| Compound | Space group | System | Functional | Remark | Result | observed |
|---|---|---|---|---|---|---|
| hexagonal HMg$_{2}$P | P$\bar{6}$m2 | under 6 GPa pressure | DFT-PBEsol | - | cell volume per atom 17 A^3/atom | - |
| hexagonal Ge$_{2}$SiTi$_{3}$ | P6$_{3}$/mmc | - | PET-MAD-S 1.6 (machine-learned potential) | - | B$_{0}$ 112 GPa | - |
| trigonal As$_{3}$GaSb$_{2}$ | P3m1 | using the In$_{2}$GaAs$_{3}$ cell parameters | DFT (r2SCAN) | - | D(E) averaged from about 0.2 eV below to about 0.2 eV above E$_{F}$ 0.373 states/eV per atom | - |
| trigonal CdMgSSe | P3m1 | +1.5% strain along [1$\bar{1}$00], no Poisson relaxation | DFT-PBE | - | direction-averaged hole mass m$_{h}$ (harmonic mean) 0.411 m_0; E$_{strain}$ 1.118 meV atom⁻¹; uniaxial stress (+ tensile, − compressive) 1.081 GPa | - |
| monoclinic O$_{6}$PbSr$_{2}$Zr | C2/m | - | DFT (LDA) | doubtful: it includes the strain energy of another functional's geometry | E$_{form}$ -2.9 eV atom⁻¹ | - |
| triclinic Mo$_{2}$O$_{12}$Sr$_{4}$V | P$\bar{1}$ | - | PBE+U | - | lattice parameter a 5.602 Å; cell parameter along the b axis 5.608 Å; lattice parameter c 9.555 Å | - |
| LaBi2FeO6 | R3 | - | DFT-PBEsol | - | E$_{form}$ -1.7 eV atom⁻¹ | - |
| rhombohedral CLi$_{4}$SrTe | R3m | - | PET-OMat-S (machine-learned potential) | without LO-TO splitting | highest-frequency Γ mode without LO–TO splitting 496 cm-1 | - |
| Ge5Si3 | Cm | +3% uniaxial strain along [100] | Tersoff (force field) | - | E$_{strain}$ 9.288 meV atom⁻¹; uniaxial stress (+ tensile, − compressive) 4.559 GPa | - |
| trigonal ordered Ga$_{0.5}$Al$_{0.5}$N | P3m1 | using the InAlN$_{2}$ cell parameters | DFT (r2SCAN) | - | direction-averaged hole mass m$_{h}$ (harmonic mean) 0.537 m_0 | - |
| orthorhombic O$_{10}$Ta$_{3}$V | Amm2 | (001)-plane biaxial strain: +0.8% | DFT (r2SCAN) | - | lattice parameter a 7.054 Å; cell parameter along the b axis 7.083 Å; lattice parameter c 9.202 Å; density 5.445 g/cm³; average nearest-neighbor distance ⟨d$_{NN}$⟩ 1.815 Å; minimum first-shell coordination distance d$_{min}$ of Ta 1.848 Å | - |
| trigonal ordered MoSe$_{1.5}$Te$_{0.5}$ | P3m1 | (0001)-plane biaxial strain: -0.8% | DFT (LDA) | - | calculated lowest direct band-gap energy E$_{dir}$ 1.087 eV | MoSe1.5Te0.5 (alloy, P63/mmc): optical gap = 1.42 eV (1 layer, photoluminescence peak) |